First-principles data

We ran PBE on cubic perovskite cesium lead bromide and found that its direction-averaged hole mass m$_{h}$ (harmonic mean) is 0.179 m_0. In experiments on CsPbBr3 (Pnma), the hole mass is 0.24 m_e (single crystal, angle-resolved photoelectron spectroscopy).

We ran PBE on Al4 La1 O12 Y3 (Im-3m, No. 229) and found that its direction-averaged hole mass m$_{h}$ (harmonic mean) is 0.789 m_0.

We ran LDA on Ge2 O8 Si1 Ti1 (Pmmn, No. 59) and found that its direction-averaged hole mass m$_{h}$ (harmonic mean) is 1.448 m_0.

When Ge1 O8 Si2 Sn1 (P1, No. 1) is calculated with RPBE (remark: doubtful), the direction-averaged hole mass m$_{h}$ (harmonic mean) is 4.814 m_0.

When a 2D form of Br4 Nb2 S3 Se1 (Cm, No. 8) (3 layers) is calculated with PBE+D3(BJ) (remark: doubtful), the direction-averaged hole mass m$_{h}$ (harmonic mean) is 3.120 m_0.

When TiCl$_{4}$ (titanium tetrachloride) (C2/c, No. 15) is calculated with r2SCAN+D3(BJ) (remark: doubtful), the direction-averaged hole mass m$_{h}$ (harmonic mean) is 1.430 m_0.

When Mg2 Se1 Te3 Zn2 (Pm, No. 6) is calculated with PBE+D3(BJ), the direction-averaged hole mass m$_{h}$ (harmonic mean) is 0.318 m_0.

When LaY2AlO6 (Cmc21) is calculated with mBJ, the direction-averaged hole mass m$_{h}$ (harmonic mean) is 2.342 m_0.